ordered Sc0.875Al0.125N (Imm2), at 8 GPa by SevenNet-l3i5 (machine-learned potential) => volume per atom 12.5 Å³/atom
IrAl5 (P4/mmm) by OFR2 => volume per atom 15.3 Å³/atom
Ruddlesden-Popper Ba2ZrO4, +1% uniaxial strain along [001] by rigid-ion Morse (force field) => volume per atom 17.2 Å³/atom; vs experiment: unstrained Ba2ZrO4 (I4/mmm): volume 17.16 Å³/atom (diffraction)
Ta2Co (I4/mcm), -2% biaxial strain in the (110) plane by PET-MAD-S 1.6 (machine-learned potential) => volume per atom 15.0 Å³/atom; vs experiment: unstrained Ta2Co (I4/mcm): volume 15.49 Å³/atom (diffraction)
Ti6GaSn (Pmm2) by GGA-PBEsol => volume per atom 16.6 Å³/atom
zinc(II) sulfide (ZnS) (P6_3mc), +1% biaxial strain in the (0001) plane by GGA-PBEsol => volume per atom 19.5 Å³/atom; vs experiment: unstrained ZnS (16-layer polytype, P63mc): volume 19.78 Å³/atom (diffraction)
Y3Au2Ag3 (P-62m), +1% uniaxial strain along [11-20] by GGA-PBEsol => volume per atom 21.9 Å³/atom
Pb6SSeTe4 (Cm), -3% biaxial strain in the (100) plane by MACE-MPA-0 (machine-learned potential) => volume per atom 31.7 Å³/atom
In4NAs2Sb (R3m), -1% uniaxial strain along [0001] by r2SCAN meta-GGA => volume per atom 26.5 Å³/atom
BaCoC2O6 (R-3m), spins alternating (10-10) planes by GGA-PBEsol => volume per atom 12.0 Å³/atom
Sc2ZrNiCu2Al3 (Amm2) by r²SCAN+rVV10 => volume per atom 16.1 Å³/atom
WPd3Cu2 (P4/mmm), -2% biaxial strain in the (001) plane by PET-OMAD-S (machine-learned potential) => volume per atom 13.5 Å³/atom
selenium(VI) oxide (SeO3) (R-3c) by r2SCAN meta-GGA => volume per atom 9.5 Å³/atom; vs experiment: SeO3 (P-421c): volume 15.32 Å³/atom (diffraction)
Fe3Ni (R-3m) by vdW-DF-cx => volume per atom 11.2 Å³/atom
IrPt5 (C2/m), at 16 GPa by HSE12 => volume per atom 14.2 Å³/atom
lanthanum orthotantalate (LaTaO4) (I4_1/amd) by rSCAN => volume per atom 16.5 Å³/atom; vs experiment: LaTaO4 (Cmc21): volume 13.63 Å³/atom (diffraction)
Hf2Nb3MoN6 (Amm2) by GGA-PBEsol => volume per atom 10.6 Å³/atom
Au3Hg4 (I4/mmm) by GGA-PBEsol => volume per atom 19.7 Å³/atom
Ag3CuRu2 (Amm2), -1.5% biaxial strain in the (001) plane by CHGNet 0.3.0 (machine-learned potential) => volume per atom 15.7 Å³/atom
Sc8AlInBi2N4 (Imm2), +2% biaxial strain in the (001) plane by GGA-PBEsol => volume per atom 17.2 Å³/atom
Pd3Al (Fm-3m) by PET-MAD-S 1.6 (machine-learned potential) => volume per atom 14.7 Å³/atom
C20H14P2O2 (P-1) by r²SCAN+D3(BJ) (remark: doubtful: the cell isn't fully relaxed) => volume per atom 10.2 Å³/atom
LiZrCoPb (P4_2/mmc) by r²SCAN+rVV10 => volume per atom 16.4 Å³/atom
thallium(I) hexafluoroantimonate (TlSbF6) (R-3m), started as C2/m by r2SCAN meta-GGA => volume per atom 16.5 Å³/atom
Li2IrBr2Cl4 (P-1), +2% biaxial strain in the (001) plane by rev-vdW-DF2 => volume per atom 22.3 Å³/atom
AgNaAl2Te4 (I-4) by SG4 => volume per atom 31.6 Å³/atom
CS14 (R-3m) by r²SCAN+D3(BJ)-ATM => volume per atom 25.8 Å³/atom; vs experiment: volume 25.30 Å³/atom (diffraction)
Sc2Ni3 (Cmce) by SevenNet-0 (machine-learned potential) => volume per atom 15.3 Å³/atom
MoPd2Ag (P4/mmm), at 16 GPa by HSE06 hybrid DFT => volume per atom 14.8 Å³/atom
PtGa2SnO6 (R3) by HSE06 hybrid DFT => volume per atom 11.2 Å³/atom
ScInPbCl6 (P312), +1.5% uniaxial strain along [0001] by OFR2 => volume per atom 30.4 Å³/atom
Ca2Ni4AgSb3 (P-4m2) by DFT-LDA => volume per atom 18.1 Å³/atom